Calculated properties

Crystal, Space group, Case, observed, Theory, Remark, Result
BSe, C2/m, -, -, HSE06+D3, -, net magnetic moment μ 0.0 μB/atom
Co6GeB2, Immm, dilute Cu solute, -, r²SCAN, -, solution enthalpy ΔH_sol of copper 0.40 eV; dissolution energy of copper at saturation 0.40 eV; ΔV per Cu atom -0.3 Å3; change in heat of solution ΔH_sol on going from the elemental reference to saturation 0.00 eV
Cs2AgNbSe4, Fddd, -, -, r2SCAN+rVV10, -, theoretical density 4.71 g/cm^3; ΔE vs. competing phases -24 meV/atom; atomization energy per atom 3.91 eV/atom
In15WSe16S8, Cm, -, -, r2SCAN+rVV10, the magnetic order is undecided, largest local moment 1.34 Bohr magnetons; saturation magnetization 0.03 T; energetic preference for ferromagnetism over the lowest-lying alternative ordering 0.0 meV per magnetic atom
Ba3MgSi2O8, P-3, -, -, r²SCAN, -, theoretical density 5.18 g/cm^3; ΔE vs. competing phases 3 meV/atom; atomization energy per atom 6.07 eV/atom
Zn2BeO3(100) slab, Cmc21, -, -, r2SCAN+rVV10, -, surface energy per unit area 1.5 J m⁻²
RbIr2Sb2, I4/mmm, interstitial carbon atom, -, r2SCAN+rVV10, with the framework broken, C binding energy (one added atom) -2.86 eV
Zn2GeS4, I-42m, -, -, DD-RSH-CAM with spin-orbit coupling, -, theoretical bandgap 4.2 eV
Pd3Sn2, Ibam, -, -, r²SCAN, -, formation energy per atom -0.4 eV/atom
Y5Ge3C, C2/m, spin polarization neglected, -, r²SCAN, -, atomic volume 23 Å³/atom
1T-RhTe2, -, orbitals: Rh Te, -, r2SCAN+rVV10, -, ratio of Rh s PDOS to total DOS at E_F (freestanding layer) 0.00 %; proportion of rhodium d states in the Fermi-level density of states of the isolated monolayer 31 %; ratio of Te s PDOS to total DOS at E_F (freestanding layer) 1 %; Te p-orbital character of the states at E_F in the freestanding monolayer 66 %
La3Ni13B2, P6/mmm, -, -, r²SCAN, -, incompressibility 151 GPa
InVO4, Cmcm, -, volume 13.53 Å³/atom (diffraction), first-order quasi-harmonic phonons in HSE06 (with r2SCAN's k-mesh correction), -, HSE06 volume at 300 K including vibrational effects 13.74 Å³/atom; absolute ratio of negative- to positive-Grüneisen mode contributions to thermal expansion at 300 K (HSE06) 7 %
ZnIn2SeS3, P2/m, -, -, HSE, -, theoretical minimum vertical gap between the valence and conduction bands 2.17 eV; theoretical E_gap with SO coupling 2.10 eV
CaHg15Be16Te32, I-4, -, -, HSEsol, -, formation energy per atom -0.4 eV/atom
Mo2CoB2, Immm, -, -, r²SCAN, -, incompressibility 327 GPa
Zr7O11N2, P1, -, -, r²SCAN, -, energy of the self-trapped electron level below the conduction band edge 1.25 eV; energy gain on self-trapping of an excess electron 0.46 eV; electron self-trapping energy at a metal or metalloid site 0.46 eV
SrNiAl4, Cmcm, -, -, r²SCAN, -, incompressibility 72 GPa
In2TeS2, Cmc21, -, -, "r2SCAN+rVV10, without spin-orbit coupling, averaged at 300 K, over all directions", -, average hole effective mass 2.94 m0
CuCrTeO6, P42nm, -, -, HSE, -, HSE06 bulk modulus 213 GPa; shear modulus calculated with the HSE06 hybrid functional 114 GPa; elastic modulus E at the HSE06 level 290 GPa
Cu2RhO5(100) slab, C2/c, -, -, r²SCAN, -, surface energy per unit area 0.8 J m⁻²
TlBi(010) slab, P21/m, -, -, RPBE, -, work function φ 3.6 eV
CsTeF5, Pnma, -, -, HSE, -, theoretical bandgap 6.4 eV
MgCdO2, R-3m, -, -, HSE, -, theoretical minimum vertical gap between the valence and conduction bands 3.42 eV
ErAgSe2, P212121, -, -, r²SCAN, 4f moments left out, net magnetic moment μ 0.0 μB/atom
Ti5Sn4(11-21) slab, P63/mcm, -, -, r²SCAN, -, surface energy per unit area 1.4 J m⁻²
Pd4Au3Ga, I4/mmm, -, -, r²SCAN, -, theoretical density 14.30 g/cm^3; ΔE vs. competing phases 15 meV/atom; atomization energy per atom 3.98 eV/atom; density of states at the Fermi level 0.16 per eV per atom
Hf2Rh3Cd, P4/mmm, -, -, r²SCAN, -, atomic volume 17 Å³/atom
Cu2CdO4, I41/a, -, -, "the study of doping limits (r2SCAN, against HSE06's band edges)", -, n-type pinning energy below the CBM -1.55 eV; VBM-referenced Fermi energy at the hole-doping limit 0.19 eV
HfGaGe, Cmcm, -, -, r²SCAN, -, γ (most stable face and termination) 1.17 J m⁻²
spinel Y2MgSe4, -, -, -, r2SCAN+rVV10, -, incompressibility 58 GPa
NpSc5Ru6(010) slab, Cmmm, -, -, r²SCAN, -, "E_ad (intact H2O, r2SCAN) -0.91 eV"